First-principles data

compound	space group	system	experiment	theory	volume [Å³/atom]
BiO2	P42/mnm	at 8 GPa	BiO2 (P21/m) at ambient pressure: volume 23.80 Å³/atom (298 K, diffraction)	LAK	15.0
ordered AlP$_{0.5}$Sb$_{0.5}$	P3m1	-	-	PET-OMAD-S (machine-learned potential)	24.5
Ti2GaAl	Cmmm	-	-	PET-OMat-S (machine-learned potential)	16.0
InGaSeTe	P-6m2	under 1 GPa pressure	-	optB88-vdW	30.4